First-principles data

compound	symmetry	system	experimental value	method	remark	result
D022 TaPd3	I4/mmm	on the r2SCAN structure	formation enthalpy -144.4 kJ/mol (direct synthesis calorimetry at 1473 K)	RPA	-	formation energy from the elements -0.5 eV per atom
brannerite-type magnesium metavanadate	-	-	a = 9.28, b = 3.501, c = 6.731 Å (powder, X-ray diffraction, on the paper's own axes)	optB88-vdW	-	a-axis length 9.391 angstrom; b 3.456 angstrom; length of lattice vector c 6.796 angstrom; crystallographic angle β 112.35 deg
rutile ruthenium(IV) oxide	-	-	band gap 0 eV (rutile, metallic, no gap)	PBE0	-	calculated E_g 1.5 eV
chromium tribromide	R-3	-	saturation moment per atom 0.7725 μB (SQUID magnetometry)	B3LYP	it relaxed far from the starting structure	net spin moment 0.8 μB per atom
perovskite potassium zinc fluoride	-	-	volume 13.29 Å³/atom (diffraction)	revTPSS	-	volume per atom 14 Å3/atom
Heusler Co2MnSn	-	-	saturation moment per atom 1.27 μB	vdW-DF-cx	-	net spin moment 1.3 μB per atom
kagome Fe3Sn2	-	-	a = 5.344, c = 19.845 Å (rhombohedral)	BLYP	-	a-axis length 5.444 angstrom; length of lattice vector c 20.309 angstrom
NaSmP2S6	P21/c	-	-	HSE06+D3	4f levels left out	calculated E_g 3.8 eV
iron chromite	Fd-3m	-	bulk modulus 203.7 GPa (298 K, adiabatic)	r2SCAN	-	compression modulus 195 GPa
FeB-type YNi	Pnma	-	volume 20.34 Å³/atom (diffraction)	MACE-MPA-0 (a learned potential that was trained on PBE), at its own relaxed structure and not DFT's	-	volume per atom 20 Å3/atom
Zn2Mo3O8	P63mc	-	-	PBE	-	formation energy from the elements -1.8 eV per atom
diamond cubic tin	-	-	C44 36.2 GPa (gray tin)	RPBE	-	elastic stiffness coefficient c33 51.1 GPa; elastic stiffness coefficient c44 25.2 GPa; elastic stiffness coefficient c66 25.2 GPa